formula; symmetry; case; theory; remark; result; measured
VPbCO; P3m1, #156; [1-100]–[0001] shear strain: +0.75%; PBEsol; -; "average nearest-neighbor distance ⟨d_NN⟩ 1.934 Å; minimum first-shell coordination distance d_min of O 1.642 Å; first-shell O bond distance (max.) 1.642 Å"; -
B1 InN; -; +1.6% uniaxial deformation along [001]; GFN1-xTB (tight binding); -; volume 15 Å³ per atom; unstrained InN (P63mc): volume = 15.39 Å³/atom (diffraction)
SnSi4C5; I-4m2; -; PBE; -; "lattice parameter a 3.187 Å; unit-cell parameter c 22.70 Å; ρ 4.192 g/cc; average nearest-neighbor distance ⟨d_NN⟩ 1.934 Å; minimum first-shell coordination distance d_min of Sn 2.135 Å; first-shell Sn bond distance (max.) 2.135 Å"; -
TiAl2; Cmmm; +2.25% uniaxial strain along [001]; MEAM (force field); -; lowest q = 0 optical phonon frequency ν_opt (minus sign if imaginary) 190.1 cm⁻¹; -
tantalum tungsten selenide (TaWSe4); P-6m2, #187; +4.5% equibiaxial strain in (0001); rev-vdW-DF2; -; lattice strain perpendicular to the (0001) planes -1.521 %; -
PtNiSi2; Cc; -; PET-OMat-S (machine-learned potential); -; relative energy vs. Pmc21 ordering 4.223 meV per atom; -
ZnCdSe2; P3m1; +1.2% biaxial strain in the (0001) plane; PBE; -; lattice strain perpendicular to the (0001) planes -0.808 %; -
WZ GaAs; -; -; Tersoff (force field); -; "elastic stiffness constant C44 38.27 GPa; Voigt-Reuss-Hill Poisson ratio ν_VRH 0.274; Vickers hardness (empirical model) 5.920 GPa; longitudinal acoustic velocity (polycrystalline average) 4.863 km s⁻¹; polycrystalline transverse sound velocity 2.715 km s⁻¹; Debye temperature (elastic) 318.4 K"; "GaAs (F-43m): Poisson's ratio = 0.24, longitudinal speed of sound = 5.24 km/s, transverse speed of sound = 3.35 km/s (300 K), Debye temperature = 360 K (effective value at 300 K); GaAs (phase not stated): Knoop hardness = 750 kgf/mm² (single crystal, 25 g indentation load)"
strontium cerium oxide (SrCeO3); P3m1, #156; -2% equibiaxial strain in (0001); r²SCAN; -; "E(ε) − E(0) 9.799 meV per atom; avg. in-plane stress (+ = tension) -5.264 GPa"; -
rutile-type RuO2; -; -3.6% equibiaxial strain in (001); GFN1-xTB (tight binding); -; volume 10 Å³ per atom; unstrained RuO2 (P42/mnm): volume = 10.46 Å³/atom (diffraction)
TaO2F; P42/mmc, #131; -1.6% equibiaxial strain in (100); PET-MAD-S 1.6 (machine-learned potential); -; "E(ε) − E(0) 14.41 meV per atom; avg. in-plane stress (+ = tension) -10.04 GPa"; -
tungsten oxide (WO3); Cmcm, #63; -; MACE-MPA-0 (machine-learned potential); without LO-TO splitting; maximum zone-center phonon frequency (no LO-TO splitting) 866 cm⁻¹; -
YLaGeI2; -; 2D sheet, biaxial strain ε_∥ = -1.5%; r²SCAN; doubtful; ionization potential 5.0 eV; -
SnSb2S2Te2; -; 2D sheet, biaxial strain ε_∥ = -1%; r2SCAN+rVV10; doubtful; conduction band minimum below the vacuum level 4.0 eV; -
ordered W0.5Mo0.5Si2; Cmmm, #65; -; LAK; doubtful: it includes the strain energy of another functional's geometry; formation energy per atom -0.3 eV atom⁻¹; -
tantalum vanadium oxide (TaVO5); P2/m, #10; 5 GPa; PBEsol; -; volume 12 Å³ per atom; TaVO5 (Pnma) at ambient pressure: volume = 16.19 Å³/atom (diffraction)
ilmenite NbLiO3; -; +2.4% equibiaxial strain in (0001), other strain components zero; PET-OMat-S (machine-learned potential); -; lowest q = 0 optical phonon frequency ν_opt (minus sign if imaginary) 98.23 cm⁻¹; -
ordered Ge0.5Si2Sn0.5C2; Imm2, #44; -; PET-OMat-S (machine-learned potential); -; formation energy per atom 0.2 eV atom⁻¹; -
IrPbPAs; P3m1, #156; +2% equibiaxial strain in (0001), other strain components zero; PBEsol; -; "DOS within ~0.2 eV of E_F 0.454 states/eV per atom; average band velocity magnitude at E_F 6.097 10⁵ m/s; E(ε) − E(0) 9.598 meV per atom; avg. in-plane stress (+ = tension) 3.115 GPa"; -
MoSi2-type AlCr2; -; +1% uniaxial deformation along [110]; SCAN; -; "DOS within ~0.2 eV of E_F 0.770 states/eV per atom; average band velocity magnitude at E_F 3.045 10⁵ m/s"; -
ordered Sn0.5Ge0.5O; Cmc21, #36; 4.5 GPa; PBEsol; -; calculated band gap 1.1 eV; -
Ca2SiCO6; R32, #155; -; PBE; -; formation energy per atom -2.5 eV atom⁻¹; -
titanium hafnium niobium silicide (TiHf2NbSi4); Pmmm, #47; -; MACE-MPA-0 (machine-learned potential); -; "G_Hill 48.47 GPa; aggregate Young's modulus Y (VRH) 129.9 GPa"; -
titanium manganese gallium silicide (Ti2MnGaSi3); Cmcm, #63; -; PBE; -; largest on-site spin moment 1.870 μB; -